Computed values

Formula  Symmetry  System  lab value  Method  Remark  Result
Bi4Te3Se3  -  sheet, +2.25% biaxial strain in its plane  -  PBE  -  directionally averaged hole effective mass (harmonic mean) 1.999 m_0
GeSi₅C₆  P3m1, no. 156  -  -  PBEsol  doubtful: it includes the strain energy of another functional's geometry  E_f -0.13 eV/atom
Ga₂InC₂  I4/mmm, no. 139  -  -  PBEsol  -  E_f 0.95 eV/atom
ScGe₂SbS₅  P3m1, no. 156  -  -  rev-vdW-DF2  -  directionally averaged hole effective mass (harmonic mean) 1.148 m_0
cubic perovskite KTaO₃  -  -0.8% isotropic strain within the (001) plane  unstrained KTaO3 (perovskite, Pm-3m): band gap 3.6 eV  rSCAN  -  calculated band gap E_g 2.29 eV
Cu₂TlTe₂  I4/mmm, no. 139  +0.5% isotropic strain within the (001) plane  -  PBE  -  ε_⊥ (normal to the (001) plane) -0.472 %
ordered PtGe₀.₅Si₀.₅  Pmc2₁, no. 26  uniaxial strain ∥ [100]: +1.6%  -  WC  -  near-Fermi-level density of states (DOS, window half-width ≈ 0.2 eV) 0.235 states/eV per atom
ReO3-type WO₃  -  +1.6% isotropic strain within the (110) plane  -  LDA  -  E_strain 9.401 meV atom⁻¹; mean in-plane stress σ_∥ (positive = tensile) 7.098 GPa
ThFe₂H₂  P6/mmm, no. 191  -  -  r²SCAN  -  calculated density 9.434 g/cm3; average nearest-neighbor distance 2.038 Å; lattice parameter along the a axis 4.265 Å; length of lattice vector c 3.863 Å; average distance from the Fe site to its 2 nearest neighbors 1.931 Å
ZrAs₂  Pnma, no. 62  -  -  PBEsol  -  near-Fermi-level density of states (DOS, window half-width ≈ 0.4 eV) 0.191 states/eV per atom
PbSiGe₂  P3m1, no. 156  -  -  PET-MAD-S 1.6 (machine-learned potential)  -  shear modulus (VRH average) 27.93 GPa; E_VRH 71.81 GPa; C11 93.84 GPa; C12 34.84 GPa; C13 34.29 GPa; C33 108.7 GPa
L12 PtNi3  Pm-3m  at 6 GPa  PtNi3 (Cu3Au type (L1_2), ordered, Pm-3m) at ambient pressure: saturation moment per atom 0.38 μB (annealed, ordered; extrapolated to 0 K)  PBEsol  -  magnetic moment per atom 0.58 μB/atom
Ga₆PNAs₃Sb  Cm, no. 8  +0.5% isotropic strain within the (010) plane  -  PBE  -  near-Fermi-level density of states (DOS, window half-width ≈ 0.4 eV) 0.089 states/eV per atom; E_strain 0.505 meV atom⁻¹; mean in-plane stress σ_∥ (positive = tensile) 0.690 GPa
SrCr₂Ta₂O₉  Aea2, no. 41  -  -  r²SCAN  -  largest single-site spin moment (m_max) 2.920 μB
CaAg₃  I4/mmm, no. 139  -  -  r²SCAN  -  average volume per atom 20.4 Å³ per atom
NaTlO  P6₃mc, no. 186  +1% biaxial strain in (0001), no Poisson relaxation  -  PET-OMat-S (machine-learned potential)  without LO-TO splitting  highest optical phonon frequency at Γ 389 cm⁻¹
W2MoSi6  C2/m  -  -  PBE  -  E_f -0.39 eV/atom
Si₃GeSn₂  I4̄m2, no. 119  under 1 GPa  -  PBEsol  -  lattice parameter along the a axis 4.111 Å; length of lattice vector c 17.48 Å; calculated density 4.433 g/cm3; average nearest-neighbor distance 2.500 Å; shortest Ge–X distance (X in the first shell) 2.441 Å; maximum first-shell bond length around germanium 2.441 Å
CoNi3Ge2Si2  Pm  +1.5% uniaxial strain along [001], other dimensions held  -  PBEsol  -  near-Fermi-level density of states (DOS, window half-width ≈ 0.2 eV) 0.306 states/eV per atom; E_strain 2.126 meV atom⁻¹; axial stress under uniaxial loading (tensile positive) 3.619 GPa
ZrTi3O8  P-4m2  at 12 GPa  -  GFN1-xTB (tight binding)  -  calculated band gap E_g 1.55 eV
α-CsPbBr₃  -  under 2 GPa  CsPbBr3 (Pnma) at ambient pressure: hole mass 0.26 m_e (angle-resolved photoelectron spectroscopy)  PBE+D3(BJ)  -  directionally averaged hole effective mass (harmonic mean) 0.108 m_0
ordered Si₁.₅Ge₀.₅C  Imm2, no. 44  -2% isotropic strain within the (001) plane  -  MS2  -  calculated band gap E_g 0.00 eV
HfZr₂O₆  C2, no. 5  under uniaxial strain of -3% in the [001] direction, other dimensions fixed  -  PW91  -  conduction-band effective mass 0.64 m_0
Co2B  I4/mcm  -  ordered moment 0.8 μB (tetragonal CuAl2-type, for Co)  PBE  -  near-Fermi-level density of states (DOS, window half-width ≈ 0.2 eV) 1.030 states/eV per atom; near-E_F spin polarization -49.45 %; largest single-site spin moment (m_max) 1.044 μB
BaHfAg₂Sb₄  P4mm, no. 99  -  -  PET-OMAD-S (machine-learned potential)  -  C44 30.08 GPa
BiScO₃  R3c, no. 161  -  -  PBEsol  -  ΔE relative to P4mm -89.32 meV atom⁻¹
Al₂NP  P3m1, no. 156  -4.5% isotropic strain within the (0001) plane  -  PBE  -  lattice parameter along the a axis 3.330 Å; length of lattice vector c 5.931 Å; calculated density 2.884 g/cm3; average nearest-neighbor distance 2.010 Å; shortest Al–X distance (X in the first shell) 1.908 Å; maximum first-shell bond length around aluminum 1.995 Å
SiNb₃C₂N₂  P6̄m2, no. 187  -  -  LDA  -  near-Fermi-level density of states (DOS, window half-width ≈ 0.2 eV) 0.344 states/eV per atom
rock-salt ZnSe  -  -  ZnSe (F-43m): volume 22.76 Å³/atom (diffraction)  PBEsol  -  average volume per atom 18.6 Å³ per atom
Ba2LaNbO6  C2/m  -  -  PBE+D3(BJ)  -  Debye temperature Θ_D from the average sound velocity 347.6 K
double perovskite Cs₂NaInCl₆  -  -1.6% isotropic strain within the (001) plane  unstrained Cs2NaInCl6 (Fm-3m): optical gap 4.9 eV (powder, UV-vis absorption)  HSE06@PBE  -  calculated band gap E_g 4.59 eV
Fe2SeTe  P-6m2  -  -  revPBE  -  near-Fermi-level density of states (DOS, window half-width ≈ 0.2 eV) 1.063 states/eV per atom; near-E_F spin polarization -49.65 %; largest single-site spin moment (m_max) 2.334 μB